{"compound": "Ag3PS4", "space_group": "#31", "method": "MACE-MPA-0 (machine-learned potential)", "volume [Å³/atom]": 22.2, "experimental value": "volume = 21.32 Å³/atom (diffraction)"}
{"compound": "SrLa", "space_group": "P-6m2", "method": "PBEsol", "enthalpy of formation [eV/atom]": 0.16}